Computed values

C8H6IN in P-1 by r2SCANh -> theoretical minimum direct energy gap 4.102 eV
LiTaO3 (lithium tantalate) in Pnma, orthorhombic by DD-r2SCANH -> theoretical minimum direct energy gap 4.971 eV; vs expt.: LiTaO3 (R3c): smallest direct gap = 4.9 eV (298 K)
SrBa2PbTe4 in P2/m, monoclinic by HSE12s -> theoretical minimum direct energy gap 2.490 eV
ZnC2N2S2 in C2/c, monoclinic by B3LYP -> theoretical minimum direct energy gap 3.856 eV
MgCdBeSnS4 in I-4, tetragonal by CAM-B3LYP -> theoretical minimum direct energy gap 4.719 eV
Ge2SnSSe2 in Imm2 by hybrid DFT (HSE06) -> theoretical minimum direct energy gap 0.177 eV
N (nitrogen) in P-1, triclinic, uniaxial strain ε = +0.75% along [010] by GAM -> theoretical minimum direct energy gap 6.906 eV; vs expt.: N2 (Pa-3): optical gap = 8.5 eV (film, 6 K, VUV absorption)
GeS2 (germanium disulfide) in I-42d, tetragonal by DD-RSH-CAM -> theoretical minimum direct energy gap 4.556 eV
SiO2 (silica) in P1, triclinic, uniaxial strain ε = +2% along [100] by DFT (LDA) -> theoretical minimum direct energy gap 5.662 eV; vs expt.: unstrained SiO2 (P42/mnm): optical gap = 8.75 eV (single crystal, 290 K, optical absorption threshold)
AgInS2 (silver indium sulfide) in R-3m, rhombohedral by HISS+SOC -> theoretical minimum direct energy gap 1.307 eV; vs expt.: AgInS2 (chalcopyrite, I-42d): band gap = 1.9 eV (298 K, low-temperature form)
Rb2LaBiS4 in P2/m, monoclinic, at a pressure of 2 GPa by optB86b-vdW -> theoretical minimum direct energy gap 2.237 eV
MgZn2Cl6 in C2/m, -0.75% biaxial strain in the (001) plane by PBE0 -> theoretical minimum direct energy gap 6.816 eV